When the (010) surface of Ba$_{2}$O$_{5}$Sc$_{2}$ (space group Pbam, No. 55) is calculated with r²SCAN+rVV10, the surface energy σ is 0.9 J/m^2.

When Fe$_{3}$O$_{7}$Yb$_{2}$ (space group P6$_{3}$/mmc, No. 194) is calculated with r²SCAN, the mass per unit volume is 7.08 g/cc, the cohesive energy is 5.55 eV/atom and the total density of states (TDOS) at E$_{F}$ is 0.82 per eV per atom.

When a Ni interstitial in CdSb$_{2}$ (space group I4$_{1}$22, No. 98) is calculated with the study of a defect (r²SCAN+rVV10, against HSE06's band edges), the formation energy of the defect with the Fermi level at mid-gap, under growth conditions that favour it is 0.89 eV and the midgap interstitial formation energy E$_{form}$ relative to the elemental phase is 0.27 eV.

We ran r²SCAN+U+rVV10 on O$_{8}$TaTi$_{4}$ (space group C2/m, No. 12) and found that its maximum local magnetic moment is 1.17 μB and its magnetization is 0.07 T.

We ran r²SCAN on Pd$_{5}$TeY (space group P4/mmm, No. 123) and found that its V/N is 18 A^3/atom.

We ran r²SCAN on O$_{32}$RuY$_{15}$ (space group Cm, No. 8) and found that its rigidity modulus is 54 GPa and its E is 146 GPa.

We ran G0W0 with spin-orbit coupling on Cs$_{3}$I$_{9}$P$_{2}$ (space group P$\bar{3}$m1, No. 164) and found that its calculated band gap E$_{g}$ is 1.8 eV.

We ran r²SCAN on InSb$_{3}$Se$_{6}$ (space group P2$_{1}$/m, No. 11) and found that its electronic dielectric permittivity ε$_{el}$ (r2SCAN meta-GGA) is 12.67.

When spinel zinc gallate (space group Fd$\bar{3}$m, No. 227) is calculated with r²SCAN, the electronic dielectric permittivity ε$_{el}$ (r2SCAN meta-GGA) is 3.85. In the lab, it shows an electronic permittivity of 3.78 (single crystal, infrared ellipsometry).

We ran r²SCAN+rVV10 on tetragonal Cu2InBSe4 (space group #82) and found that its E$_{f}$ is -0.3 eV/atom.

We ran r²SCAN on Gd$_{2}$Se$_{5}$U (space group Pnma, No. 62) and found that its E$_{f}$ is -1.9 eV/atom.

We ran HSE06, as a correction to r²SCAN+rVV10 on the (010) surface of CdSnSbAs (space group Cc) and found that its HSE06 ionization potential is 4.90 eV and its HSE06 electron affinity of the most stable surface is 4.53 eV.